Calculated properties

| formula | symmetry | system | theory | calculated E<sub>gap</sub> [eV] | lab value |
|---|---|---|---|---|---|
| mercury(II) selenide | P3<sub>2</sub>21 | -1.5% uniaxial strain along [1-100] | DFT-r2SCAN | 1.30 | unstrained HgSe (F-43m): band gap = 0.0 eV (zero-gap material) |
| CaInVF6 | P312 | -2.25% uniaxial strain along [0001] | DFT-HSE06 | 3.39 | - |
| HfSi<sub>2</sub>Ta<sub>2</sub>Zr | Cm | - | r²SCAN+SOC | 0.00 | - |
| K | Im-3m | +2% biaxial strain in the (001) plane, other dimensions held | HISS | 0.00 | unstrained K (Im-3m): band gap = 0 eV (a metal, no gap) |
| L12 MnNi<sub>3</sub> | Pm-3m | +2% uniaxial strain along [110] | DFT (LDA) | 0.00 | unstrained MnNi3 (ordered fcc, Pm-3m): band gap = 0 eV (metallic, no gap) |
| Hg2GeTe4 | I-42m | - | DFT-PBEsol | 0.35 | Hg2GeTe4 (I-4): band gap = 0.4 eV (polycrystal, Goldsmid-Sharp estimate from the measured Seebeck maximum) |
| CuSi | Pm-3m | - | DFT-HSE06 | 0.00 | - |
| BiKMg | P4/nmm | - | LDA (VWN)+SOC | 0.00 | band gap = 0.02 eV (single crystal, 5.2 K, scanning tunnelling spectroscopy) |
| Si4C3Ge | P-43m | -1.5% biaxial strain in the (001) plane | DFT-PBEsol | 0.00 | - |
| Mg<sub>4</sub>O<sub>6</sub>SnZn | P-3m1 | - | vdW-DF3-opt2 | 0.71 | - |
| CdI2-type stannic selenide | - | +1.12% shear strain between [11-20] and [0001] | SCAN0 | 2.22 | unstrained SnSe2 (P-3m1): band gap = 1.0 eV |
| SiZn | P2<sub>1</sub>/m | - | DFT-PBEsol | 0.00 | - |